{"formula": "RbNbO3", "sg": "P4mm", "case": "on the lattice of KNbO3", "xc": "DFT-PBE", "calculated band-gap energy [eV]": 1.57}
{"formula": "MnCdTe2", "sg": "R3m", "xc": "DFT-PBEsol", "remark": "not the ground state", "calculated band-gap energy [eV]": 0.16, "experimental value": "MnCdTe2 (alloy, F-43m): band gap = 2.1 eV (293 K, optical absorption edge)"}
{"formula": "WHfS2Se2", "sg": "P-6m2", "xc": "LDA (VWN)", "calculated band-gap energy [eV]": 0.00}
{"formula": "HfSn4S8Se2", "sg": "P3m1", "xc": "PBE+D3(BJ)", "calculated band-gap energy [eV]": 0.60}
{"formula": "LaIrGe3", "sg": "I4mm", "case": "under an applied pressure of 6 GPa", "xc": "DFT (LDA)", "calculated band-gap energy [eV]": 0.00, "experimental value": "LaIrGe3 (I4mm) at ambient pressure: band gap = 0 eV (a metal, no gap)"}
{"formula": "Sn5GeSi4", "sg": "Imm2", "xc": "DFT-HSE06", "calculated band-gap energy [eV]": 0.96}
{"formula": "WSTe", "sg": "Pm", "case": "+2% (001) biaxial strain, out-of-plane dimension fixed", "xc": "rev-vdW-DF2", "calculated band-gap energy [eV]": 0.25}
{"formula": "B1 AlN", "case": "+2% uniaxial deformation along [111]", "xc": "GW (G₀W₀@PBE)", "calculated band-gap energy [eV]": 5.59, "experimental value": "unstrained AlN (P63mc): band gap = 6.02 eV"}
{"formula": "NiAs-type MnSb", "sg": "P63/mmc", "xc": "DFT-r2SCAN", "remark": "not the ground state", "calculated band-gap energy [eV]": 0.00}
{"formula": "ScInAlN3", "sg": "P3m1", "xc": "PBE0", "calculated band-gap energy [eV]": 3.63}
{"formula": "LaYO3", "sg": "P3m1", "case": "under an applied pressure of 20 GPa", "xc": "DFT (LDA)", "calculated band-gap energy [eV]": 3.95}
{"formula": "ordered WSe1.5Te0.5", "sg": "P3m1", "case": "6% unlike-species pairs, P3m1 ordering", "xc": "PBE+D3(BJ)", "calculated band-gap energy [eV]": 0.74}